First-principles data

With Tersoff (force field), we obtain for zinc blende SiGe (under biaxial strain of +2.4% in the (110) plane, other dimensions fixed) (remark: without LO-TO splitting) a highest Γ-point phonon frequency of 427 cm-1. Experimentally, Si0.5Ge0.5 (diamond-type random alloy, Fd-3m) has a highest zone-centre phonon of 490 cm⁻¹ (film, 300 K, Raman scattering).
Calculations on PdSnSb2 (space group Cmmm, orthorhombic) with DFT (LDA) (remark: without LO-TO splitting) yield a highest Γ-point phonon frequency of 190 cm-1.
Calculations on Sr2IrRuFe2Si4 (space group C222, orthorhombic) with MACE-MPA-0 (machine-learned potential) (remark: without LO-TO splitting) yield a highest Γ-point phonon frequency of 374 cm-1.
With PET-OMAD-S (machine-learned potential), we obtain for Al5PAs4 (space group I-4m2, tetragonal) (remark: without LO-TO splitting) a highest Γ-point phonon frequency of 429 cm-1.